crystal	symmetry	system	method	remark	result	experimental value
TaNbTe4	P1	-	r²SCAN+D4	-	exfoliation energy per unit area 23.3 meV Å⁻²	-
BiAuS2	P21/m	-	the study of doping limits (r²SCAN+rVV10, against HSE06's band edges)	-	EC − EF at the n-type doping limit 0.43 eV; p-type Fermi-level pinning energy above the valence-band maximum 0.45 eV; max(n-type doping limit below CBM, p-type doping limit above VBM) 0.45 eV	-
B5 Na3 O8 S1	P2₁/c, #14	-	r2SCAN	-	average volume per atom 11 Å3/atom	volume 11.42 Å³/atom (diffraction)
Cd1 Pd4 Pt4	I4/mmm, #139	(110) surface plane	r2SCAN	-	surface energy γ 1.8 J m-2	-
Al3 Pd5	Pbam, #55	Hᵢ defect	r2SCAN	-	binding energy for single-H insertion -0.70 eV; change in cell volume induced by one extra hydrogen atom 3.6 Å^3; total magnetic moment of the cell with one extra H atom relative to the pristine cell 0.00 μ_B	-
Co4 Pr1 Th1	R3m, #160	-	r2SCAN	-	mass density 10.21 g/cm3; energy relative to competing phases 112 meV atom⁻¹; DOS at the Fermi level 0.54 per eV per atom	-
Li3 Tl1	Fm3̄m, #225	-	r2SCAN	-	magnetic moment per atom 0.0 μB/atom	-
Ni2 Ta1 Te2	Pnma, #62	-	r²SCAN+rVV10	-	exfoliation energy per unit area 23.1 meV Å⁻²	-
hexagonal ZrO	P-62m	(10-11) surface	r2SCAN	-	E_ads(H) from r2SCAN -0.90 eV	-
Cs2CeO3	Cmc21	-	HSE06	-	average volume per atom 24 Å3/atom	-
Ca2 Mg1 O6 Te1	C2/m, #12	-	r2SCAN	-	formation enthalpy -2.5 eV/atom	-
Sr3GeO	Pnma	-	the study of doping limits (r²SCAN+rVV10, against HSE06's band edges)	-	p-type Fermi-level pinning energy above the valence-band maximum -0.80 eV	-
Cu1 O3 Ta1	R3̄c, #167	-	HSE06	-	calculated energy gap 2.1 eV	band gap 2.23 eV (powder, diffuse reflectance)
RhGa15Ge4Sb8Te4	Cm	-	r²SCAN+rVV10	-	formation enthalpy -0.2 eV/atom	-
theta-tantalum mononitride	-	-	r2SCAN	-	mass density 15.03 g/cm3; energy relative to competing phases 22 meV atom⁻¹; cohesive energy (E_coh) 7.71 eV/atom	TaN (hexagonal, P-62m): cohesive energy 7.8 eV per atom (atomization enthalpy at 298 K, thermochemical cycle); TaN (phase not stated): density 14.1 g/cm³ (X-ray density)
fergusonite erbium niobate	-	-	r2SCAN	4f levels left out	calculated energy gap 4.1 eV	-
Ba1 Ga2 Mg2 N4	Cm, #8	-	r²SCAN+rVV10	-	magnetic moment per atom 0.0 μB/atom	-
La5 Si3	P6₃/mcm, #193	(101̄1) surface plane	r²SCAN+rVV10	-	work function φ 2.9 eV	-
scandium carbodiimide (Sc₂(CN₂)₃)	R3̄c, #167	Mgᵢ defect	r2SCAN	with one Sc atom pushed out of its site	insertion voltage for a single Mg atom -0.38 V; change in cell volume induced by one extra magnesium atom -14.4 Å^3	-
Br9 Nb2 S4 Tl5	Immm, #71	-	HSE06 with spin-orbit coupling	-	calculated energy gap 2.5 eV	-
As6 Mg4 Rh7	Im3̄m, #229	(110) surface plane	r2SCAN	-	surface energy γ 1.3 J m-2	-
Rb1 S2 Y1	R3̄m, #166	-	r2SCAN	-	formation enthalpy -2.2 eV/atom	-
Al5As3Se3	Pmm2	-	r²SCAN+rVV10	-	formation enthalpy -0.8 eV/atom	-
Co3 Ni5	P2/m, #10	(012) surface plane	r2SCAN	on (012), next to Ni	r2SCAN E_act for CH₄_ads dissociation 0.92 eV; r2SCAN E_act for surface dissociation of CH₄ (gas-phase initial state) 0.862 eV; CH₄ dissociation TS energy (r2SCAN) 0.86 eV	-
Sr15Cu8ScO24	C2	-	r²SCAN+U	-	formation enthalpy -2.4 eV/atom	-
Mg12 Pd7 Sr2	P6̄, #174	-	r²SCAN+rVV10	-	magnetic moment per atom 0.0 μB/atom	-
Ag2 Ca1 Li2	P4/mmm, #123	V_{Ca}× defect	r2SCAN	-	net magnetic moment of the vacancy supercell relative to the pristine supercell 0.00 μ_B	-
Te2SeO7	Pmn21	orbitals: O Se Te	r²SCAN+D3	-	exfoliation energy per unit area 41.2 meV Å⁻²; O s-orbital character of the VBM in the freestanding monolayer 0.00 %; O p contribution to the monolayer valence band maximum 71 %; Se s-orbital character of the VBM in the freestanding monolayer 0.00 %; Se p contribution to the monolayer valence band maximum 0.00 %; Te s-orbital character of the VBM in the freestanding monolayer 13 %	-
Al2 Be1 Ge1 N4	I4̄2m, #121	(110) surface plane	r2SCAN	-	surface energy γ 2.4 J m-2	-
Cu1 O4 Ra2 Sc1	P4/mmm, #123	(110) surface plane	r2SCAN	-	surface energy γ 0.9 J m-2	-
Ba16Zr7WO32	P4/mmm	-	r²SCAN0	-	formation enthalpy -3.3 eV/atom	-
L12 Ag₃Au	Pm3̄m, #221	(110) surface plane	r2SCAN	-	surface energy γ 1.1 J m-2	-